DFT results

| crystal | symmetry | case | theory | remark | result | experimental value |
|---|---|---|---|---|---|---|
| rhombohedral ZnK₄P₂ | R-3m | shear strain of +1.5% between the [0001] and [1-100] directions | SCAN | - | computed E_g 1.33 eV | - |
| trigonal AlInSb₂ | P3m1 | +1.5% uniaxial deformation along [11-20] | HSE06@PBE | - | computed direct gap E_g,dir 0.904 eV | - |
| monoclinic Hg₄S₃Se | C2/m | - | PBE | - | formation energy per atom 0.03 eV/atom | - |
| tetragonal InScYN₃ | I4mm | (100)-plane biaxial strain: -1% | PET-OMAD-S (machine-learned potential) | without LO-TO splitting | highest phonon wavenumber at q = 0 (without LO–TO splitting) 601 cm⁻¹ | - |
| In₂TeSe | - | two-dimensional crystal | PBEsol | - | formation energy per atom -0.36 eV/atom | - |
| hexagonal SnO₂ | P6₂22 | - | PET-OMat-S (machine-learned potential) | - | V/N 23.1 Å³/atom | SnO2 (P42/mnm): volume = 11.91 Å³/atom (diffraction) |
| tetragonal AlGaAu₂S₄ | I-4 | at 3 gigapascals | LDA | - | computed direct gap E_g,dir 0.530 eV | - |
| orthorhombic NbWO₄ | Cmmm | in the WTiO₄ lattice | PBE | - | DOS within ~0.2 eV of E_F 0.512 states/eV per atom | - |
| cubic perovskite AlLaO₃ | - | (111)-plane biaxial strain: -2% | PBEsol | - | lowest zone-center optical phonon frequency (negative if imaginary) 150.0 cm⁻¹ | - |
| perovskite-type Mn₄C | - | (111)-plane biaxial strain: -3% | TPSS | doubtful | magnetic moment 0.05 μB/atom | - |
| KNa3NiO3 | Cc | - | PBE+U | - | unit cell dimension a 11.72 angstrom; cell length b 5.898 angstrom; c lattice constant 7.998 angstrom; β (conventional cell) 110.4 ° | - |
| O3-NaCoO2 | R-3m | +0.8% uniaxial strain along [1-100] | LDA | - | computed E_g 0.73 eV | - |
| tetragonal Cu₃Co₃Mg₂C₂ | P-4m2 | - | WC | - | DOS within ~0.2 eV of E_F 0.604 states/eV per atom | - |
| orthorhombic W₃TaSi₈ | Immm | - | PET-OMat-S (machine-learned potential) | - | VRH shear modulus G 151.6 GPa; modulus of elasticity (Hill average) 364.8 GPa; VRH Poisson's ratio 0.204; isotropic aggregate V_P 6.547 km/s; polycrystalline shear wave velocity 3.994 km/s; Debye temperature Θ_D from the average sound velocity 545.7 K | - |
| RuNbO4 | P21/c | - | MACE-MPA-0 (machine-learned potential) | - | formation energy per atom -1.92 eV/atom | - |
| rhombohedral TiMgO₃ | R-3c | at 3 gigapascals | rigid-ion Morse (force field) | - | V/N 10.2 Å³/atom | TiMgO3 (R-3) at ambient pressure: volume = 10.26 Å³/atom (diffraction) |
| orthorhombic MoSnS₄ | Imma | at 0.5 gigapascals | SevenNet-0 (machine-learned potential) | - | V/N 22.3 Å³/atom | - |
| trigonal NiPtFe | P3m1 | +1.6% (11-20) biaxial strain, out-of-plane dimension fixed | PBEsol | - | DOS within ~0.2 eV of E_F 0.893 states/eV per atom; Fermi-surface average of v_F 3.912 10⁵ m/s; spin polarization near E_F -59.02 %; maximum local spin moment 2.815 Bohr magnetons | - |
| GaInSSe | - | two-dimensional crystal, uniaxial Δa/a_0 = +2% at fixed transverse dimensions, with a the shortest lattice vector | LDA (VWN) | - | computed E_g 1.12 eV | - |
| rhombohedral VCrO₃ | R3c | - | r2SCAN | - | DOS within ~0.2 eV of E_F 0.176 states/eV per atom; spin polarization near E_F -100 %; maximum local spin moment 2.311 Bohr magnetons | - |
| orthorhombic Sn₃KP₃ | Pnma | - | PET-MAD-S 1.6 (machine-learned potential) | without LO-TO splitting | highest phonon wavenumber at q = 0 (without LO–TO splitting) 335 cm⁻¹ | - |
| orthorhombic BC₂N | Pmm2 | -2.25% (100) biaxial strain, out-of-plane dimension fixed | PBE | - | average nearest-neighbor distance 1.534 angstrom; minimum first-shell coordination distance d_min of C 1.519 angstrom; longest C–X distance (X = first-shell neighbor) 1.557 angstrom | - |
| defect chalcopyrite Ga₂ZnS₄ | - | +1% uniaxial deformation along [100] | r2SCAN | - | V/N 21.0 Å³/atom | - |
| Na3CuI4 | P-43m | - | r2SCAN | - | static dielectric constant 4.6 | - |